Calculated properties

We ran GGA-PBEsol on molybdenum trisulfide [Imma] and found that its density of states within about 0.2 eV of the Fermi level is 0.678 states/eV per atom.
When C2H6O6 [P21/c] is calculated with HSE06+D3 (remark: doubtful: two programs disagree under rVV10), the lattice constant b is 3.545 Å. Experiment gives it b = 3.607 Å (298 K, powder X-ray diffraction, on the paper's own axes).
We ran rVV10 on phosphorus pentachloride [P21/c] and found that its volume is 27.0 Å³/atom.
When cobalt hexafluorozirconate [I4/m] is calculated with HSE06, the magnetic moment is 0.38 μB/atom.
We ran HSE06+D3 on Te2Se [P63mc] (+3% uniaxial strain along [0001], other dimensions held) and found that its mean distance to the nearest neighbour is 2.871 Å, its shortest distance from Se to its first shell of neighbours is 2.817 Å and its longest distance from Se to its first shell of neighbours is 2.817 Å.
We ran GGA-PBEsol on Cr2Ir3Cu [P4/mmm] and found that its volume is 12.8 Å³/atom.
We ran r2SCAN+SOC on Ru3Si [Fm-3m] and found that its magnetic moment is 0.75 μB/atom.
When Zr4NbN5 [R-3m] is calculated with r2SCAN+rVV10, the density of states within about 0.2 eV of the Fermi level is 0.326 states/eV per atom.
We ran r²SCAN on NbCo4Al3 [I4/mmm] (-1% (001) biaxial strain) and found that its magnetic moment is 0.28 μB/atom.
We ran HSE06@PBE on a sheet of Sn2SSe and found that its computed smallest direct gap is 1.458 eV.
When carbon ditelluride [Pbcn] (-0.8% (001) biaxial strain) is calculated with HSE06+D3, the volume is 38.3 Å³/atom.
We ran GGA-PBEsol on CsIF [I4/mmm] and found that its elastic constant C13 is 14.36 GPa, its elastic constant C33 is 61.06 GPa, its elastic constant C44 is 3.96 GPa, its Poisson's ratio (Hill average) is 0.334, its longitudinal speed of sound in a polycrystal is 2.434 km/s and its transverse speed of sound in a polycrystal is 1.216 km/s.
We ran LDA on CaSbAsO6 [P-31m] (remark: doubtful: it includes the strain energy of another functional's geometry) and found that its formation energy is -1.99 eV/atom.
When Hf4CrCN4 [I4mm] is calculated with r²SCAN, the density of states within about 0.2 eV of the Fermi level is 0.250 states/eV per atom, the spin polarisation near the Fermi level is 10.16 % and the largest spin moment on one atom is 3.102 μB.
When SrAuO2 [C2/m] (-1.5% uniaxial strain along [010], other dimensions held) is calculated with MS-B86bl (remark: doubtful), the hole mass (harmonic mean over directions) is 1.504 m_e.
We ran r2SCAN+SOC on Ta8In [I4/mmm] and found that its density of states within about 0.2 eV of the Fermi level is 0.952 states/eV per atom.
When Sc2MnFeIr2Al2 [P-4m2] is calculated with GGA-PBEsol, the density is 9.223 g/cm³, the mean distance to the nearest neighbour is 2.633 Å, the lattice constant a is 4.309 Å, the lattice constant c is 6.198 Å and the mean distance from the Sc site to its 8 nearest neighbours is 2.654 Å.
When FeAlSi [C2/m] is calculated with r²SCAN, the density of states within about 0.2 eV of the Fermi level is 0.717 states/eV per atom.
We ran GGA-PBEsol on Na2SeCl2Br4 [I4/m] and found that its electron effective mass is 0.80 m_e.
When 1T-PtSe2 [P-3m1] (+0.75% biaxial strain in the (0001) plane) is calculated with LDA (remark: doubtful: it relaxed to a cell whose proportions differ from the given one's by over 8%), the volume is 19.3 Å³/atom. Experiment gives unstrained PtSe2 (P-3m1) a volume of 20.18 Å³/atom (diffraction).
We ran WC on YRu [Pm-3m] (under uniaxial strain of -0.75% in the [111] direction) and found that its volume is 19.0 Å³/atom.
When Mg2Zn3S5 [Imm2] is calculated with MVS, the electron effective mass is 0.25 m_e.
We ran MS-B86bl on Hf3GaC [Pm-3m] and found that its formation energy is -0.52 eV/atom.
When C6H4N2Se [P21/c] (at p = 1.5 GPa) is calculated with rVV10 (remark: doubtful: two programs disagree under rVV10), the hole mass (harmonic mean over directions) is 2.840 m_e.
We ran LDA on TaRu7 [Fm-3m] and found that its density of states within about 0.2 eV of the Fermi level is 0.992 states/eV per atom.
When La4As2SSe2 [C2/m] (under uniaxial strain of -1% in the [010] direction) is calculated with r²SCAN, the lattice constant a is 16.34 Å, the lattice constant b is 4.354 Å, the lattice constant c is 7.453 Å, the density is 5.731 g/cm³, the mean distance to the nearest neighbour is 2.948 Å and the shortest distance from S to its first shell of neighbours is 2.830 Å.
When MoPt12 [Im-3] is calculated with revTPSS, the computed band gap is 0.00 eV.
We ran Stillinger-Weber (force field) on CdZn4S2Se3 [R3m] (+2.4% (0001) biaxial strain) and found that its volume is 23.3 Å³/atom.
When GaAl2P3 [P3m1] is calculated with GLLB-SC, the electron effective mass is 0.35 m_e.
When FeTi2Ga2 [P4/mbm] (+3% biaxial strain in the (001) plane) is calculated with r²SCAN, the density of states within about 0.2 eV of the Fermi level is 0.669 states/eV per atom, the spin polarisation near the Fermi level is 8.62 % and the largest spin moment on one atom is 2.828 μB.
When GeSn6C [R3m] (at p = 4 GPa) is calculated with GGA-PBEsol, the density of states within about 0.2 eV of the Fermi level is 0.337 states/eV per atom.
We ran rev-vdW-DF2 on TiPt2Al [P4/mmm] (-3% biaxial strain in the (001) plane) (remark: doubtful) and found that its energy relative to the unstrained cell is 17.77 meV/atom.